Compound, Space group, System, Method, Remark, Result, experiment
PtIr3, Cmmm, -, r2SCAN+D3(BJ)-ATM+SOC, -, average volume per atom 14.4 Å3/atom, -
MgAgAs, P4/nmm, on the lattice of MgAgSb, rMS-RPBEl, -, "near-Fermi-level density of states (DOS, window half-width ≈ 0.2 eV) 0.102 states/eV per atom", -
AlPO4, P21, +2.4% biaxial strain in the (001) plane, LDA, -, average volume per atom 14.9 Å3/atom, unstrained AlPO4 (P3121): volume = 12.89 Å³/atom (diffraction)
ZrCuSn, P-6m2, on the lattice of ZrCuGa, TM, -, calculated energy gap 0.00 eV, -
cubic perovskite BaRuO3, Pm-3m, -, PBEsol, doubtful, net spin moment 0.22 Bohr magnetons per atom, saturation moment per atom = 0.16 μB (3C cubic perovskite)
K4SeSO6, P3m1, -3% biaxial strain in the (0001) plane, r²SCAN, -, total (electronic + ionic) dielectric constant 7.2, -
ordered Ba0.5Sr0.5Te, R-3m, -, PBEsol, -, average volume per atom 38.9 Å3/atom, -
WSSe, P-3m1, -2.4% biaxial strain in the (0001) plane, r2SCAN+D3(BJ), -, lattice constant a 3.155 Å; c 12.87 Å; mass density 8.827 g/cm³; mean nearest-neighbour distance 2.434 Å; min. W–1NN distance 2.395 Å; largest W–ligand distance in the first coordination shell 2.511 Å, -
LiZrRhPb, F-43m, -, BLYP, -, ν (Hill average) 0.325; vL (polycrystal) 4.073 km s⁻¹; S-wave velocity of the polycrystalline material 2.073 km s⁻¹; elastic Debye temperature θD 261.2 K, -
AgTeF6, Fm-3m, -, SevenNet-0 (machine-learned potential), -, arithmetic mean of the Voigt and Reuss shear moduli 9.69 GPa; Young's modulus (Voigt–Reuss–Hill average) 26.46 GPa; c11 63.81 GPa; c12 17.12 GPa; c44 4.87 GPa; ν (Hill average) 0.365, -
BaSrMgWO6, F-43m, at 5 GPa, HSE06, -, average volume per atom 12.4 Å3/atom, -
cubic BP, -, -1% uniaxial strain along [110], r2SCAN+D3(BJ)-ATM, -, total (electronic + ionic) dielectric constant 8.8, "unstrained BP (zincblende, F-43m): static permittivity = 11 (300 K)"